Crystal, Space group, Functional, Remark, Magnetization M [Bohr magnetons per atom], observed
orthorhombic CoP, "Pnma, No. 62", BLYP, -, 0.00, -
spinel MnCr2S4, "Fd-3m, No. 227", r²SCAN+rVV10, -, 0.86, "saturation moment per atom = 0.171 μB (spinel, 1.5 K, extrapolated to zero field, magnetization)"
AlV4S8, F-43m, PBE+U, -, 0.54, -
hexagonal Ni2P, -, r²SCAN0, -, 0.01, -
cubic Gd2O3, "Ia-3, No. 206", PBEsol, -, 0.00, -
tetragonal EuPd2Si2, "I4/mmm, No. 139", HSE06+D3, in its own antiferromagnetic order, 0.00, -
hexagonal Fe2Mo3O8, "P63mc, No. 186", PBEsol, in its own antiferromagnetic order, 0.00, -
α-Gd, -, HSE06, -, 7.90, saturation moment per atom = 7.63 μB (low-temperature saturation magnetization)
B2 YIr, -, PBE, -, 0.00, -
1T-FeI2, -, RPBE, in its own antiferromagnetic order, 0.00, -
hexagonal YMnO3, "P63cm, No. 185", SCAN, -, 0.27, "YMnO3 (hexagonal, P63cm): saturation moment per atom = 0.04 μB (in a saturating field, average per Mn over oxygen-deficient strained film on Al2O3 with coexisting ferromagnetic and antiferromagnetic regions, SQUID magnetometry)"
L12 Mn3Ir, Pm-3m, HSE06+D3, -, 1.03, -
pyrite CoS2, -, MS2, -, 0.33, saturation moment per atom = 0.3 μB (pyrite)
triclinic CuWO4, -, vdW-DF-cx, in its own antiferromagnetic order, 0.00, -
cubic Cr23C6, "Fm-3m, No. 225", r²SCAN+rVV10, -, 0.06, -
Th3P4-type La3S4, -, B3LYP, -, 0.00, -